* HgCdTe<sub>2</sub> [I-42d]: Stillinger-Weber (force field) average volume per atom 33.8 Å^3/atom
* GaAg<sub>2</sub>LaS<sub>4</sub> [I-4]: MS-B86bl average volume per atom 25.6 Å^3/atom
* Hg<sub>3</sub>Ni<sub>2</sub>Zr [P6/mmm]: r2SCAN+rVV10 average volume per atom 18.1 Å^3/atom
* PbLi<sub>2</sub>GeSe<sub>2</sub>S<sub>2</sub> [Fmm2]: HSE06 average volume per atom 22.3 Å^3/atom
* BaSbO<sub>3</sub> [R-3], -1.5% (11-20) biaxial strain: HISS+SOC average volume per atom 14.7 Å^3/atom
* AuPtCa<sub>2</sub>P<sub>2</sub> [Amm2]: PET-OMat-S (machine-learned potential) average volume per atom 20.8 Å^3/atom
* IrFeSi<sub>2</sub> [P4/mmm]: GGA-PBEsol average volume per atom 11.8 Å^3/atom
* CdBaGe [P6<sub>3</sub>/mmc]: PET-MAD-S 1.6 (machine-learned potential) average volume per atom 30.3 Å^3/atom; vs measured: volume = 29.99 Å³/atom (diffraction)
* BiCaS<sub>2</sub>Br [C2/m], +1% (010) biaxial strain: MACE-MPA-0 (machine-learned potential) average volume per atom 28.6 Å^3/atom
* Ta<sub>3</sub>V [P4/mmm]: WC average volume per atom 16.7 Å^3/atom
* ErWO4 [Cmmm]: MACE-MPA-0 (machine-learned potential) average volume per atom 13.3 Å^3/atom
* IrZr<sub>2</sub> [I4/mmm]: PET-MAD-S 1.6 (machine-learned potential) average volume per atom 19.5 Å^3/atom